Simulation summary

optB86b-vdW predicts that Li2Pt3B (P4332) has a cell volume per atom of 13.1 Å3/atom. Experiment gives it a volume of 12.84 Å³/atom (diffraction).

MS2 predicts that SrMn<sub>2</sub>As<sub>2</sub> (P-3m1) has a lattice parameter along the a axis of 4.242 angstrom and a unit-cell parameter c of 7.241 angstrom. Measurements on it find a = 4.296, c = 7.3 Å (trigonal CaAl2Si2-type, 300 K, hexagonal setting, powder XRD Rietveld).